Computed values

[OFR2] tetragonal zinc fluoride: aggregate shear modulus = 29.4 GPa, orientation-averaged Young's modulus = 81.3 GPa, Poisson coefficient ν in the isotropic approximation = 0.383, C11 = 122 GPa, C12 = 109 GPa, C13 = 99.6 GPa [experiment: shear modulus = 39.33 GPa (rutile, 298 K, Hill average of single-crystal constants, ultrasonic pulse), Poisson's ratio = 0.334 (rutile, 296 K, Hill average from single-crystal elastic constants, ultrasonic pulse), C11 = 125.5 GPa, C12 = 91.8 GPa, C13 = 83 GPa]
[PBE] GdPdBi [F-43m]: aggregate shear modulus = 34.9 GPa, orientation-averaged Young's modulus = 90.5 GPa, Poisson coefficient ν in the isotropic approximation = 0.298, C11 = 121 GPa, C12 = 51.7 GPa, C13 = 51.7 GPa [experiment: Young's modulus = 102 GPa (half-Heusler, polycrystal, spark plasma sintered, PEM)]
[r²SCAN+D3] cubic Laves phase ZrMo2: aggregate shear modulus = 62.1 GPa, orientation-averaged Young's modulus = 169 GPa, Poisson coefficient ν in the isotropic approximation = 0.360, C11 = 273 GPa, C12 = 165 GPa, C13 = 165 GPa [experiment: shear modulus = 66.1 GPa (C15 Laves, polycrystal, corrected for porosity, sample contains 5% Mo, pulse-echo ultrasound)]
[LDA] B2 cesium iodide: aggregate shear modulus = 10.1 GPa, orientation-averaged Young's modulus = 25.3 GPa, Poisson coefficient ν in the isotropic approximation = 0.252, C11 = 29.7 GPa, C12 = 10.6 GPa, C13 = 10.6 GPa [experiment: shear modulus = 7.3 GPa (CsCl type), Young's modulus = 18 GPa, Poisson's ratio = 0.255 (298 K, adiabatic, Hill average of single-crystal elastic constants, ultrasonic), C11 = 24.6 GPa (CsCl structure, 298 K, adiabatic), C12 = 6.61 GPa (CsCl type, single crystal, 298 K, adiabatic)]
[r²SCANh] bcc iron [Im-3m]: aggregate shear modulus = 56.8 GPa, orientation-averaged Young's modulus = 154 GPa, Poisson coefficient ν in the isotropic approximation = 0.355, C11 = 212 GPa, C12 = 159 GPa, C13 = 159 GPa [experiment: shear modulus = 82 GPa (α, 293 K), Young's modulus = 205 GPa (polycrystal, mean of compiled measurements), Poisson's ratio = 0.28 (α, bcc), C11 = 237 GPa (α, single crystal), C12 = 146.5 GPa (bcc, extrapolated to 0 K)]
[optB88-vdW] scheelite-type lead tungstate: aggregate shear modulus = 26.5 GPa, orientation-averaged Young's modulus = 71.0 GPa, Poisson coefficient ν in the isotropic approximation = 0.338, C11 = 112 GPa, C12 = 68.5 GPa, C13 = 52.4 GPa
[rVV10] rutile-type manganese(II) fluoride: aggregate shear modulus = 23.8 GPa, orientation-averaged Young's modulus = 65.6 GPa, Poisson coefficient ν in the isotropic approximation = 0.381, C11 = 99.2 GPa, C12 = 87.2 GPa, C13 = 76.7 GPa [experiment: shear modulus = 30 GPa (single crystal, Voigt-Reuss-Hill average of measured single-crystal constants), Poisson's ratio = 0.346 (rutile, 298 K, Hill average from single-crystal elastic constants, ultrasonic pulse), C11 = 102.4 GPa (rutile, single crystal, 300 K, ultrasonic velocity), C12 = 79.5 GPa (rutile, single crystal, 300 K, ultrasonic velocity), C13 = 71 GPa (rutile, single crystal, resonance frequency)]
[r²SCAN+D3] lead germanate [P3]: aggregate shear modulus = 24.1 GPa, orientation-averaged Young's modulus = 60.1 GPa, Poisson coefficient ν in the isotropic approximation = 0.246, C11 = 69.5 GPa, C12 = 25.0 GPa, C13 = 18.3 GPa [experiment: shear modulus = 23.91 GPa (trigonal, single crystal, 298 K, Hill average of single-crystal constants, adiabatic, resonance), Poisson's ratio = 0.249 (trigonal, single crystal, 298 K, Hill average of single-crystal constants, adiabatic, ultrasonic pulse), C11 = 68 GPa (298 K, ultrasonic), C12 = 25.2 GPa (298 K, ultrasonic pulse superposition), C13 = 17.9 GPa (298 K, ultrasonic pulse superposition)]
[rVV10] monoclinic Cu2GeS3 [Cc]: aggregate shear modulus = 31.3 GPa, orientation-averaged Young's modulus = 81.8 GPa, Poisson coefficient ν in the isotropic approximation = 0.308, C11 = 125 GPa, C12 = 48.9 GPa, C13 = 41.6 GPa
[vdW-DF3-opt2] pyrochlore-type lanthanum zirconate: aggregate shear modulus = 86.4 GPa, orientation-averaged Young's modulus = 221 GPa, Poisson coefficient ν in the isotropic approximation = 0.277, C11 = 273 GPa, C12 = 111 GPa, C13 = 111 GPa [experiment: shear modulus = 94.2 GPa (pyrochlore, ceramic, 298 K, fully dense value, ultrasonic pulse-echo), Young's modulus = 236.2 GPa (polycrystal, 95.5% dense, pulse-echo), Poisson's ratio = 0.268 (pyrochlore, 298 K, ultrasonic pulse-echo)]
[HSEsol] LiGaO2 [Pna21]: aggregate shear modulus = 51.7 GPa, orientation-averaged Young's modulus = 132 GPa, Poisson coefficient ν in the isotropic approximation = 0.275, C11 = 186 GPa, C12 = 74.7 GPa, C13 = 58.5 GPa
[vdW-DF-cx] Zr2InC MAX phase [P63/mmc]: aggregate shear modulus = 88.1 GPa, orientation-averaged Young's modulus = 215 GPa, Poisson coefficient ν in the isotropic approximation = 0.219, C11 = 264 GPa, C12 = 67.2 GPa, C13 = 64.4 GPa